First-principles data

Compound & Space group & System & measured & Method & Remark & Result \\
\hline
ferroelectric LiNbO3 & R3c & (11-20) face, thickness t = 10.4 Å & - & WC & doubtful: it includes the strain energy of another functional's geometry & surface energy γ 1.11 J/m² \\
LaAlO3 & Imma & Sn incorporated on the Al sublattice, sublattice concentration 1/8 & - & PET-OMat-S (machine-learned potential) & - & energy of substitution 5.49 eV \\
InGaN2 & Pmc21 & - & In0.5Ga0.5N (alloy, wurtzite, P63mc): band gap = 1.75 eV (film, 295 K, optical absorption) & DFT (PBE) & - & calculated energy band gap 0.56 eV \\
Pb6SeTe5 & P-3m1 & Bi incorporated on the Pb sublattice (site 3 of 3), sublattice concentration 1/18 & - & DFT (r2SCAN) & - & unit cell dimension a 4.565 angstrom; length of lattice vector c 22.59 angstrom; average nearest-neighbor distance at the 6-coordinate dopant site 3.105 angstrom; atomic volume change ΔΩ/Ω0 -0.066 % \\
ZrTa2Ga9 & C2/m & (100) surface, 13.8 Å film & - & DFT (PBEsol) & - & average nearest-neighbor distance ⟨dNN⟩ 2.644 angstrom; height difference between the highest and lowest nuclei in the film 12.09 angstrom; shortest interatomic contact 2.521 angstrom \\
Co2NiSi6 & I4/mmm & - & - & DFT (PBE) & doubtful: it includes the strain energy of another functional's geometry & formation enthalpy -0.44 eV per atom \\
NiAs2 & Fm-3m & (110) face, thickness t = 8.3 Å & - & DFT (PBE) & - & work function φ 4.69 eV \\
Cs3CuO & P63/mmc & Cl incorporated on the O sublattice, sublattice concentration 1/6 & - & DFT (PBE) & - & calculated largest gap near EF 1.663 eV; calculated E_gap (HOMO-LUMO) 0.000 eV \\